CoNiO2 (P2/m), -1% (010) biaxial strain; DFT (PBE); longest Co–neighbour distance in the first coordination sphere 2.106 Å; strain perpendicular to the (010) plane 1.147 %
CaMg2Bi2 (P-3m1); PET-MAD-S 1.6 (machine-learned potential); lowest zone-center optical phonon frequency (negative if imaginary) 57.54 cm^-1
AlB4N5 (R3m), +1% (10-10) biaxial strain; PET-MAD-S 1.6 (machine-learned potential); E_strain 3.464 meV per atom; mean in-plane stress σ∥ (positive = tensile) 7.948 GPa
Li4MnCo3O8 (R-3m); DFT (PBEsol); computed Eg 0.00 eV
EuNi9Ge4 (I4/mcm); PBE+U; largest atomic spin magnetic moment 6.690 Bohr magnetons
ZrSiC2 (P63mc); DFT (PBEsol); hole conductivity effective mass (directional harmonic mean) 0.686 m_e
zirconium ditelluride (ZrTe2) (P-3m1); PBE+D3(BJ); mass per unit volume 6.759 g/cm3; avg. NN distance rNN 2.888 Å; a 3.875 Å; unit-cell parameter c 6.544 Å; average distance from the Zr site to its 6 nearest neighbors 2.888 Å [experimental value: density = 6.38 g/cm³, a = 3.945, c = 6.624 Å]
BiI3 (P-3), +1.2% biaxial strain in the (0001) plane; PBE+D3(BJ); strain perpendicular to the (0001) plane -0.455 %
W4MoN5 (Cm), +2% uniaxial strain along [100]; DFT (PBE); a 12.86 Å; cell parameter along the b axis 2.861 Å; unit-cell parameter c 5.703 Å; mass per unit volume 14.36 g/cm3; avg. NN distance rNN 2.172 Å; minimum first-shell coordination distance d_min of W 2.143 Å
SZO (SrZrO3) (Imma); PBEsol0; computed smallest valence-to-conduction band gap at the same k-point 5.928 eV
CdCl2 (R-3m), +4.5% biaxial strain in the (0001) plane, other dimensions held; PBE+D3(BJ); E_strain 19.49 meV per atom; mean in-plane stress σ∥ (positive = tensile) 2.866 GPa
Ge2SSe, sheet; DFT-LDA; ionization potential 4.63 eV
PbCaFeBiO6 (F-43m); DFT (PBE); largest atomic spin magnetic moment 2.409 Bohr magnetons
LuAlO3 (Imma), +3% shear strain between [100] and [010]; DFT (PBEsol); computed smallest valence-to-conduction band gap at the same k-point 4.503 eV
MgSnO2 (P4mm); LDA+U (remark: doubtful); effective mass of electrons 0.31 m_e
perovskite cesium cadmium fluoride, +3% (111) biaxial strain; DFT (PBE); lowest zone-center optical phonon frequency (negative if imaginary) 59.90 cm^-1; average ε∞ 2.595; directionally averaged long-wavelength refractive index 1.611; optical birefringence (extraordinary minus ordinary) -0.005
AlBN2 (P-62m), under an applied pressure of 2 GPa; DFT-LDA; mean atomic volume 10.1 Å³ per atom
TaMoSTe3 (P3m1); DFT (PBE); D(E) averaged from about 0.2 eV below to about 0.2 eV above EF 0.610 states/eV per atom
TaNbN2 (P-6m2), +1.5% biaxial strain in the (0001) plane; DFT (PBEsol); D(E) averaged from about 0.2 eV below to about 0.2 eV above EF 0.204 states/eV per atom; mean Fermi speed 4.806 10⁵ m/s; E_strain 10.98 meV per atom; mean in-plane stress σ∥ (positive = tensile) 11.01 GPa
Cd4HfSnO8 (P2/m); MACE-MPA-0 (machine-learned potential); lowest zone-center optical phonon frequency (negative if imaginary) 61.20 cm^-1
Co2Ag2AlAs (P3m1), +3% uniaxial strain along [0001]; DFT (PBE); computed Eg 0.00 eV
HfTaSi (Ima2); LAK (remark: doubtful: it includes the strain energy of another functional's geometry); formation energy per atom -0.64 eV/atom
3C-SiC (F-43m), +3% biaxial strain in the (110) plane; DFT (PBEsol); lowest zone-center optical phonon frequency (negative if imaginary) 716.4 cm^-1; average ε∞ 7.249; directionally averaged long-wavelength refractive index 2.692 [experimental value: unstrained SiC (3C, F-43m): electronic permittivity = 6.52 (300 K); unstrained SiC (β, F-43m): refractive index = 2.63 (at 589 nm)]
cadmium metastannate (CdSnO3) (Cm), +1% (100) biaxial strain; DFT (PBE); mean atomic volume 13.5 Å³ per atom